DFT results

Within SevenNet-l3i5 (machine-learned potential), W2Ta [Fmmm] (-1% uniaxial strain along [100]) is found to have a volume of 17 Å³ per atom.
Within MACE-MPA-0 (machine-learned potential), CoSc3C4 [Immm] is found to have a volume of 11 Å³ per atom. In the lab, CoSc3C4 (Immm) shows a volume of 11.11 Å³/atom (293 K, diffraction).
TaWNbSi6 [I4mm] was studied in PET-OMat-S (machine-learned potential), where its volume equals 14 Å³ per atom.
WNbSSe3 [P3m1] was studied in PBE+D3(BJ), where its volume equals 20 Å³ per atom.
Within GGA-PBEsol, CuRu2Ti [P4/mmm] is found to have a volume of 13 Å³ per atom.
Within PET-OMat-S (machine-learned potential), ordered W0.75Mo0.25O3 [I4mm] (+0.75% biaxial strain in the (100) plane) is found to have a volume of 15 Å³ per atom.
calcite-type NaNO3 (at 2 GPa) was studied in GGA-PBEsol, where its volume equals 12 Å³ per atom. Experiment gives NaNO3 (R-3c) at ambient pressure a volume of 12.69 Å³/atom (diffraction).
PdCoFe2 [Pmmm] was studied in GGA-PBEsol, where its volume equals 12 Å³ per atom.
SnPb [P4/mmm] was studied in r²SCAN, where its volume equals 31 Å³ per atom.
TaAg3 [Pm-3m] was studied in PET-OMAD-S (machine-learned potential), where its volume equals 17 Å³ per atom.
Within r²SCAN, CaCu5-type Cu5Gd (-1% biaxial strain in the (0001) plane) is found to have a volume of 15 Å³ per atom. Experiment gives unstrained Cu5Gd (P6/mmm) a volume of 14.93 Å³/atom (diffraction).
Within SevenNet-0 (machine-learned potential), 4H-SiC [P6_3mc] (-0.8% biaxial strain in the (0001) plane) is found to have a volume of 10 Å³ per atom. Experimentally, unstrained SiC (R3m) has a volume of 10.33 Å³/atom (diffraction).